{"formula": "PSe3Sn", "sg": "P21/c, No. 14", "xc": "LDA", "atomic volume [Å3/atom]": 23.7, "expt.": "volume 25.23 Å³/atom (diffraction)"}